brucite-type Fe(OH)₂, compare: mixture by LDA -> volume in LDA 7.29 Å³ per atom, formation energy in LDA -1.060 eV per atom, largest moment on an atom in LDA 3.35 μB [observed: formation enthalpy = -137.2 kcal/mol (C6 type, 298 K); Fe(OH)2 (Cmcm): volume = 7.45 Å³/atom (diffraction)]
cubic LiFe₅O₈ in F4̄3m, No. 216, compare: structure by LDA -> volume in LDA 8.74 Å³ per atom, formation energy in LDA -1.581 eV per atom, largest moment on an atom in LDA 2.99 μB [observed: LiFe5O8 (P4332): volume = 10.32 Å³/atom (diffraction)]
Mg2Cu2ZnSi in Cmcm, compare: mixture by LDA -> volume in LDA 13.88 Å³ per atom, formation energy in LDA -0.220 eV per atom
monoclinic Na₃AsF₆ in C2/m, No. 12, compare: mixture by LDA -> volume in LDA 13.16 Å³ per atom, formation energy in LDA -2.636 eV per atom